Computed values

Tl2AgRhCl6 (Fm-3m)
functional: DFT-HSE06
computed band gap: 2.18 eV

MnMo7 (P4/mmm)
functional: DFT-r2SCAN
density of states within about 0.2 eV of the Fermi level: 0.606 states/eV per atom
spin polarisation near the Fermi level: 14.96 %
largest spin moment on one atom: 3.256 μB

CoPt2Cu2Al (Fmm2), at 3 GPa
functional: DFT (LDA)
net moment: 0.15 μB per atom

Pb2ZnS2Se (Cmc21)
functional: DFT-HSE06
computed smallest direct gap: 2.244 eV

ScSb (P213)
functional: PET-OMat-S (machine-learned potential)
bulk modulus: 67 GPa
lab value: ScSb (Fm-3m): bulk modulus = 58 GPa

Mg2SnBeSe4 (C2/m)
functional: DFT-r2SCAN
density: 4.880 g/cm³
mean distance to the nearest neighbour: 2.682 Å
lattice constant a: 12.91 Å
lattice constant b: 3.858 Å
lattice constant c: 6.839 Å
β of the conventional cell: 100.5 °

Pb2HfZrO6 (Fm-3m)
functional: DFT (LDA)
computed band gap: 2.37 eV

SnTa2Se4 (C2/m)
functional: DFT-HSE06
remark: doubtful: it includes the strain energy of another functional's geometry
energy of formation: -0.73 eV per atom

HfTe5 (Cmcm), -1.5% uniaxial strain along [100]
functional: SCAN+rVV10
computed band gap: 0.00 eV
lab value: unstrained HfTe5 (Cmcm): band gap = 0.01 eV (single crystal, 4.2 K, magneto-infrared Landau level spectroscopy)

face-centered cubic Ar, at 3 GPa
functional: sX-LDA
computed smallest direct gap: 10.08 eV
lab value: Ar (Fm-3m) at ambient pressure: band gap = 14.16 eV (limit of the j=3/2 exciton series)

Co5Fe (Cmmm), on the lattice of Cu5Fe
functional: DFT-r2SCAN
net moment: 2.02 μB per atom

ScFeGe (I4/mmm), spins ferromagnetic
functional: DFT-r2SCAN
remark: doubtful: it relaxed to a cell whose proportions differ from the given one's by over 8%
computed band gap: 0.00 eV